DFT results

Compound	Space group	Case	Method	Result	experiment
CuAuCa2	P4/mmm	-	r2SCAN	density of states within about 0.2 eV of the Fermi energy 0.675 states/eV per atom; average band velocity magnitude at E_F 6.379 10⁵ m/s; direction-averaged Drude plasma frequency 6.457 eV; ħω_p,ab 6.550 eV; c-axis unscreened plasma energy 6.266 eV; orientationally averaged ρλ figure of merit 9.201 10⁻¹⁶ Ω m²	-
Sn2SrBaS4	P2/m	with the lattice vectors of BaSrSn2Se4	HSE06	calculated minimum direct energy gap 1.966 eV	-
γ-GaSe	-	-	r2SCAN+D3(BJ)	calculated minimum direct energy gap 1.434 eV	band gap = 2.0 eV
ZnCuLaMg	F-43m	-	SCAN	volume 21 Å³ per atom	-